Compound	Space group	System	measured	Method	Remark	Result
Ni2 Si4 Zr3	C2/m, no. 12	-	-	HISS	-	electronic density of states near the Fermi level (within about 0.4 eV) 0.262 states/eV per atom
C4 Mo1 Zr4	I4/m, no. 87	-	-	r²SCAN	-	calculated band-gap energy 0.0 eV
B2 Ni1 Ti2	P4/mbm, no. 127	Ni-site Co, 1 in every 8 substituted	-	r²SCAN	-	ΔE_sub 0.0 eV
La9 Sc1 Sn2	P4/mmm, no. 123	neutral La-site vacancy (site 3 of 4), periodic cell with 24 atoms	-	r²SCAN	-	average nearest-neighbor outward relaxation at the defect site -0.173 Å; max. displacement of host atoms 0.593 Å
germanium monophosphide	-	two-dimensional crystal	-	r²SCAN	-	ionization energy 6.0 eV
Mo3 Si4 Ti2	P21/c, no. 14	Si-site As (next to 4 Mo, 1 Si and 4 Ti), 1 in every 16 substituted	-	PBEsol	-	electronic density of states near the Fermi level (within about 0.4 eV) 0.722 states/eV per atom
In1 Se3 Sn1	P-1, no. 2	(001) surface plane, 21.6 Å slab	-	PET-OMat-S (machine-learned potential)	-	surface formation energy 0.3 J/m^2
scheelite scandium orthovanadate	-	vanadium-site Te, 1 in every 4 substituted	undoped ScVO4 (I41/amd): optical gap 3.49 eV (77 K, lowest band of the luminescence excitation spectrum)	r2SCAN+rVV10	-	calculated maximum gap around the Fermi energy 2.321 eV; calculated HOMO-LUMO energy gap ΔEHL 0.000 eV
F5 In1 Zn1	C2/c, no. 15	neutral F-site vacancy (site 3 of 3), supercell size: 28 atoms, reference: pure elements	-	r²SCAN	-	formation energy 4.8 eV
titanium(IV) oxide(B)	C2/m, no. 12	Ti-site Er (6-fold site), 1 in every 12 substituted	-	r2SCAN0	-	calculated HOMO-LUMO energy gap ΔEHL 3.286 eV; net spin magnetization integrated over the cell 4 Bohr magnetons; maximum local spin moment 3.640 Bohr magnetons
Al1 Co7	Fm-3m, no. 225	Co-site Ir (next to 12 Co), 1 in every 28 substituted	-	PBEsol	-	ΔE_sub -0.3 eV
Rb2ZnAsH	P21/m	-	-	PBEsol	without LO-TO splitting	highest-frequency Γ mode without LO–TO splitting 1290 cm-1
Ga4Al4P5As3	Pmm2	neutral As interstitial, 32-atom cell	-	HSE06	doubtful: the cell, or its vacuum, may be too small for this result	calculated HOMO-LUMO energy gap ΔEHL 0.000 eV
Br6 Ca1 Pb2	-	neutral Pb-site vacancy in a sheet, periodic cell with 27 atoms	-	WC	-	calculated maximum gap around the Fermi energy 2.678 eV; calculated HOMO-LUMO energy gap ΔEHL 0.415 eV
C1 N2 Nb1 Ta2	P3m1, no. 156	Nb-site W, 1 in every 4 substituted	-	MS0	-	electronic density of states near the Fermi level (within about 0.4 eV) 0.359 states/eV per atom
Ag1 B2 C8 Cu1 N8	F-43m, no. 216	-	-	SCAN+rVV10	doubtful: the cell and its end members may not have kept one structure	enthalpy of mixing ΔH_mix from the P-43m end members CuBC4N4 and AgBC4N4 23.90 meV atom⁻¹
Ge1 Hf1 Te1	P4/nmm, no. 129	(100) surface plane, 5.8 Å slab	-	PBEsol	-	average distance from each atom to its closest neighbor 2.811 Å; slab thickness between the outermost nuclei 4.077 Å; minimum nearest-neighbour distance 2.693 Å
La4 Sr1 Te5	I4/mmm, no. 139	(100) surface plane, 9.1 Å slab	-	r²SCAN	-	electronic density of states near the Fermi level (within about 0.2 eV) 0.656 states/eV per atom
Ba2 In3 Sn1 Zn4	C222, no. 21	Zn-site Co (site 2 of 3), 1 in every 12 substituted	-	PBEsol	doubtful	net spin magnetization integrated over the cell 1.299 Bohr magnetons
Cd1 Ge1 O4 Sn1	Pmc21, no. 26	Ge-site Si, 1 in every 4 substituted	-	PET-OMAD-S (machine-learned potential)	-	ΔE_sub -0.8 eV
ScHfTi2Sb2	I4mm	(100) surface, 3.9 Å film	-	HSE06	-	calculated band-gap energy 0.0 eV
SrRuP	P4/nmm	neutral Sr vacancy, 24-atom cell	-	optB88-vdW	-	electronic density of states near the Fermi level (within about 0.4 eV) 0.565 states/eV per atom
Al2 Ga5 N8 Sc1	Cm, no. 8	Ga-site Si (site 5 of 5), 1 in every 10 substituted	-	LDA	-	calculated maximum gap around the Fermi energy 2.385 eV; calculated HOMO-LUMO energy gap ΔEHL 0.000 eV
Ba5 Cr5 O14	P-3m1, no. 164	-	ordered moment 1.4 μB (5-layer polytype, for Cr, 5 K, neutron powder diffraction)	r²SCAN	not the ground state	maximum local spin moment 2.387 Bohr magnetons